DFT results

We ran r²SCAN on Sb substituting for Sn in a sheet of ZrSnSe4 (1 in 6) and found that its substitution energy is 0.45 eV.
When the (111) face of face-centered cubic palladium (13.4 Å film) is calculated with WC, the work function is 5.37 eV. Measurements on it find a work function of 5.9 eV ((111) face).
When hexagonal-diamond germanium in P63/mmc is calculated with PBE, the volume is 23.8 Å³ per atom. Experimentally, Ge (Fd-3m) has a volume of 22.63 Å³/atom (diffraction).
When a two-dimensional structure of trigonal Ge2SbInS5 in P3m1 (1 layer) is calculated with rVV10 (remark: doubtful), the electron affinity is 4.83 eV.
When the (11-20) surface of LiGaSe2 in R3m (10.1 Å film) is calculated with PBE, the ionization potential is 5.60 eV.
We ran MACE-MPA-0 (machine-learned potential) on a Zr(Hf) center in rhombohedral HfNbCN in R3m (1 in 7) and found that its substitution energy is 0.26 eV.
We ran PBE on a Sn(Al) center in rhombohedral MgScAlO4 in R3m (under +0.5% of biaxial strain in the (0001) plane (on the ordered crystal's own axes), 1 in 4) and found that its lattice constant a is 3.285 Å, its lattice constant c is 25.73 Å, its mean distance from the doped site to its 5 nearest neighbours is 2.102 Å and its change in volume per atom is 3.078 %.
When the (0001) surface of alpha-Ga2O3 in R-3c (9.1 Å film) is calculated with HSE06@PBE, the ionization potential is 8.17 eV.
We ran PET-MAD-S 1.6 (machine-learned potential) on the (010) face of orthorhombic cobalt arsenide in Pnma (6.9 Å film) and found that its surface energy is 1.41 J/m².
When the (11-20) face of trigonal TaMoCN in P3m1 (4.4 Å film) is calculated with PBE, the work function is 4.05 eV.
When hexagonal MgZnSe2 in P63mc is calculated with AM05, the mean electron mass is 0.13 electron masses.
We ran GLLB-SC on monoclinic Ge4SSeTe2 in Pm and found that its mean electron mass is 0.24 electron masses.
When the (11-20) face of hexagonal titanium(II) sulfide in P-6m2 (11.3 Å film) is calculated with PBE (remark: doubtful: it includes the strain energy of another functional's geometry), the surface energy is 1.71 J/m².
We ran PBE on a Si(Al) center in trigonal AlB2P3 in P3m1 (1 in 4) and found that its substitution energy is 0.69 eV.
When a neutral V(Si) center in monoclinic RuPtGeSi in P21 (32-atom cell) is calculated with PBE, the mean outward shift of the defect site's first shell of neighbours is -0.055 Å and the largest shift of a host atom is 0.464 Å.
When cubic Cr2VO4 in Fd-3m is calculated with PW91, the computed band gap is 0.00 eV.
We ran PBE+D3(BJ) on the (100) face of orthorhombic copper diselenide in Pnnm (9.9 Å film) and found that its density of states within about 0.2 eV of the Fermi level is 0.586 states/eV per atom.
When the (010) face of orthorhombic Ta2VC3 in Immm (8.7 Å film) is calculated with PBE (remark: doubtful), the density of states within about 0.2 eV of the Fermi level is 0.382 states/eV per atom.
We ran SevenNet-0 (machine-learned potential) on the (001) face of tetragonal CuZr2 (16.6 Å film) and found that its surface energy is 1.79 J/m².
When a N(C) center in rhombohedral PbGeCSi in R3m (25% N) is calculated with PBEsol, the lattice constant a is 3.841 Å, the lattice constant c is 18.68 Å, the mean distance from the doped site to its nearest neighbour is 1.778 Å and the change in volume per atom is 1.033 %.
We ran rVV10 on a Pb(Sb) center (next to 6 Se) in rhombohedral GeSb2Se2Te2 in R3m (1 in 8) and found that its substitution energy is -0.51 eV.
When a (100)-oriented film of HfTiSi2 (about 7 Å thick (on the ordered crystal's own axes), with Nb for the outermost Ti) is calculated with r2SCAN+rVV10, the density of states within about 0.2 eV of the Fermi level is 0.609 states/eV per atom.
When Ti3CN2 in P-3m1 is calculated with PBEsol, the density of states within about 0.2 eV of the Fermi level is 0.379 states/eV per atom.
We ran PBE+D3(BJ) on ε-indium monoselenide in P-6m2 and found that its lattice constant a is 4.024 Å, its lattice constant c is 16.56 Å, its density is 5.543 g/cm³, its mean distance to the nearest neighbour is 2.655 Å and its mean spacing of the layers is 8.279 Å. Measurements on it find a = 4.005, c = 16.64 Å (X-ray diffraction). Measurements on InSe (rhombohedral, R3m) find a density of 5.53 g/cm³.
When triclinic Ga5SbP3As in P1 is calculated with PET-OMat-S+D3(BJ) (machine-learned potential), the volume is 22.2 Å³ per atom.
We ran SevenNet-0 (machine-learned potential) on orthorhombic Ga8GeAs7 in Fmm2 (close pair) and found that its interaction energy of the pair (negative for attraction) is 0.014 eV.
When CuPt-ordered Ga2PAs in R3m is calculated with LDA, the volume is 20.9 Å³ per atom.
When tetragonal potassium tetrafluorogallate in I-4m2 is calculated with PBEsol, the computed widest gap near the Fermi level is 4.891 eV and the computed gap between filled and empty levels is 4.891 eV.
We ran MEAM (force field) on trigonal Fe3Co10Ni in P3m1 and found that its shear modulus (Hill average) is 81.33 GPa, its Young's modulus (Hill average) is 215.3 GPa, its elastic constant C11 is 309.9 GPa, its elastic constant C12 is 150.0 GPa, its elastic constant C13 is 136.6 GPa and its elastic constant C33 is 364.2 GPa.
When the (110) face of cubic TaOs2Al in Fm-3m (6.5 Å film) is calculated with PBE (remark: doubtful: it includes the strain energy of another functional's geometry), the surface energy is 2.77 J/m².
We ran HSE06@PBE on a Cd(Zn) center in rhombohedral IGZO in R3m (1 in 7) and found that its computed widest gap near the Fermi level is 2.668 eV and its computed gap between filled and empty levels is 2.668 eV. As measured, undoped InGaZnO4 (R-3m) has a band gap of 3.5 eV (single crystal).
We ran LDA on orthorhombic LuAlB4 in Cmmm (remark: doubtful: it includes the strain energy of another functional's geometry) and found that its energy of formation is -0.53 eV per atom.